(100)-oriented tetragonal BaSrTiHfO₆ surface in I4̄, 5.7 Å film | DFT-PBEsol | mean nearest-neighbour (NN) spacing 2.015 Å | geometric slab thickness excluding atomic radii 4.782 Å | shortest interatomic distance d_min 1.765 Å
zinc-blende MgSe in F-43m, (110) surface, 8.4 Å film | rSCAN | CBM depth below vacuum 3.22 eV
trigonal ordered Sn₀.₅Si₀.₅C in P3m1 | DFT-PBE | calculated largest gap near EF 0.760 eV | calculated energy gap between occupied and unoccupied states 0.760 eV
trigonal WMoSSe₃ in P3m1, neutral Mo vacancy (VMo), 24-atom cell | PBE+D3(BJ) | average displacement of first-nearest-neighbor atoms away from the defect site -0.081 Å | largest displacement magnitude among host-lattice atoms 0.088 Å
(010)-oriented CrB-type ZrSi surface, 19.9 Å film | DFT-PBE | electronic DOS in a window of about ±0.2 eV centered on the Fermi energy 0.584 states/eV per atom
CsRbSnBr2I4 in Cm | SevenNet-0+D3(BJ) (machine-learned potential) | highest Gamma-point phonon wavenumber of the calculated cell 173.1 cm-1
TaMoSSe3 in P3m1, neutral Mo vacancy, 24-atom cell | PBE+D3(BJ) | average displacement of first-nearest-neighbor atoms away from the defect site 0.008 Å | largest displacement magnitude among host-lattice atoms 0.108 Å
orthorhombic CuGaS₂ in Pmn2₁ | r2SCAN+D4 | electronic DOS in a window of about ±0.4 eV centered on the Fermi energy 0.026 states/eV per atom
(110)-oriented orthorhombic Fe₂PtPd surface in Pmmm, 8.7 Å film | DFT-PBE | magnetic moment per atom 1.68 μ_B/atom
tetragonal Sn₃N₄ in I4₁/amd | DFT (r2SCAN) | cell length a 6.397 Å | lattice parameter c 9.042 Å
(0001)-oriented C40 VSi₂ surface in P6₄22, 4.2 Å film | DFT-PBE | mean nearest-neighbour (NN) spacing 2.455 Å | geometric slab thickness excluding atomic radii 2.335 Å | shortest interatomic distance d_min 2.455 Å
orthorhombic ordered Cd₀.₅Zn₀.₅Se in Pmn2₁ | DFT (r2SCAN) | calculated VBM–CBM gap 1.22 eV [measured: Cd0.5Zn0.5Se (alloy, F-43m): band gap 2.1 eV (experimental value quoted from Adachi's 2009 compilation)]